At the HSE06 level, La6LuScO2 (space group Fm-3m, No. 225) (+1% biaxial strain parallel to (001), zero out-of-plane strain) shows an electronic density of states near the Fermi level (within about 0.2 eV) of 0.688 states/eV per atom, an E(ε) − E(0) of 2.197 meV atom⁻¹ and an average of the two in-plane principal stresses (tension taken as positive) of 1.220 GPa.

At the HSE06 level, Pt2CuGa2 (space group P-3m1, No. 164) shows a lowest Γ-point phonon frequency excluding acoustic modes (imaginary reported as negative) of 82.25 cm-1.

At the rVV10 level, HfTeSe (space group C2/m, No. 12) shows a volume per atom of 29 A^3/atom.

At the PET-OMat-S (machine-learned potential) level, K2Na2Cd4Bi3As (space group I4mm, No. 107) shows a volume per atom of 32 A^3/atom.

At the optPBE-vdW level, Ba2CaZn3O3S3 (space group R3, No. 146) shows a shear modulus (VRH average) of 26.20 GPa, an E_Hill of 68.48 GPa, a Γ-point frequency of the computational cell's topmost phonon branch of 510.0 cm-1, a Hill-averaged Poisson ratio of 0.307, a longitudinal wave speed cL in a polycrystal of 4.609 km s⁻¹ and an isotropic aggregate VS of 2.432 km s⁻¹.

At the PET-OMat-S+D3(BJ) (machine-learned potential) level, YAgSe2 (space group P2/m, No. 10) (remark: without LO-TO splitting) shows a highest optical phonon frequency at Γ of 213 cm-1.

According to r²SCAN, ordered AlSnSe1.5S0.5 (space group Fmm2, No. 42) has a formation energy from the elements of -0.7 eV per atom.

According to vdW-DF3-opt1, LaCuPt2Zn2 (space group Cccm, No. 66) has a formation energy from the elements of -0.7 eV per atom.

At the r²SCAN level, Ni2AuIn (space group P4/mmm, No. 123) shows a Drude plasma energy ħω_p averaged over directions of 3.556 eV, an in-plane Drude plasma frequency of 3.174 eV, an intraband plasma frequency ωp (E ∥ c) of 4.217 eV, a ρ × λ (directional average) of 22.51 10⁻¹⁶ Ω m², a (ρλ)_ab of 26.51 10⁻¹⁶ Ω m² and a ρ0λ along c of 17.30 10⁻¹⁶ Ω m².

At the r²SCAN+D3(BJ) level, ZrSn2S4Se2 (space group P3m1, No. 156) (1 GPa) shows an a of 3.696 angstrom, a cell length c of 17.59 angstrom, a crystal density of 4.906 g/cm³, a mean nearest-neighbor separation of 2.593 angstrom, a minimum first-shell coordination distance d_min of Zr of 2.550 angstrom and a distance from zirconium to the furthest atom in its first coordination sphere of 2.683 angstrom.

At the r²SCAN+rVV10 level, SrAl2O4 (strontium monoaluminate) (space group Pnma, No. 62) (10 GPa) shows a volume per atom of 10 A^3/atom. Experiment gives SrAl2O4 (P21) at ambient pressure a volume of 13.71 Å³/atom (diffraction).

According to r²SCAN, LiMoOsAl (space group F-43m) (+1.2% biaxial strain in the (001) plane) has a volume per atom of 14 A^3/atom.